First-principles data

Formula & Space group & Theory & Atomic volume [Å3/atom] & experimental value \\
\hline
Cu2 Ga4 Hf3 & Cm, monoclinic & DFT-r2SCAN & 16 & - \\
O9 P2 Sn4 & P2$_{1}$/c, monoclinic & DFT-r2SCAN & 16 & - \\
As1 Ba2 Bi1 Cd1 & Cmc2$_{1}$, orthorhombic & r2SCAN+rVV10 & 36 & - \\
Co2 Mg1 Y2 & Immm, orthorhombic & DFT-r2SCAN & 20 & - \\
ScZrCoRu & P4mm & DFT-r2SCAN & 16 & - \\
As3 Rb1 Si3 & Pbam, orthorhombic & r2SCAN+rVV10 & 26 & - \\
La2Ag2Ga & C2/m & DFT-r2SCAN & 26 & - \\
GdRu2Al10 & Cmcm & DFT-r2SCAN & 16 & - \\
Ni4 Sc1 Si2 & P4$_{2}$/mnm, tetragonal & DFT-r2SCAN & 12 & - \\
BaTi4N6 & Cmcm & DFT-r2SCAN & 11 & - \\
Ni8 Rh1 S8 & Fm-3m, cubic & DFT-r2SCAN & 15 & - \\
MgAg5 & R32 & DFT-r2SCAN & 17 & - \\
Cs2EuP2O7 & C2/c & DFT-r2SCAN & 17 & - \\
K2C3O5N4 & P21/c & DFT-r2SCAN & 13 & volume 13.35 Å³/atom (296 K, diffraction) \\
Ga4 Ge2 In3 & P-62m, hexagonal & DFT-r2SCAN & 21 & - \\
In2Ti3S8 & C2/m & DFT-r2SCAN & 21 & - \\
Co1 O9 Sr3 Ta2 & P-3m1, trigonal & r2SCAN+U & 13 & - \\
Al4 La1 Mn1 & Pmma, orthorhombic & DFT-r2SCAN & 19 & - \\
Cr1 Pd4 & I4/m, tetragonal & DFT-r2SCAN & 15 & - \\
CmPN$_{3}$ & P2$_{1}$, monoclinic & DFT-r2SCAN & 13 & - \\
Fr2U3Se8 & C2/m & r2SCAN+rVV10 & 39 & - \\
RbHgPuS3 & Cmcm & r2SCAN+rVV10 & 27 & - \\
calcium metaphosphate & C2/c, monoclinic & DFT-r2SCAN & 13 & CaP2O6 (Cc): volume 13.07 Å³/atom (296 K, diffraction) \\
Mn3 O8 Pa1 & C2/m, monoclinic & r2SCAN+U & 12 & - \\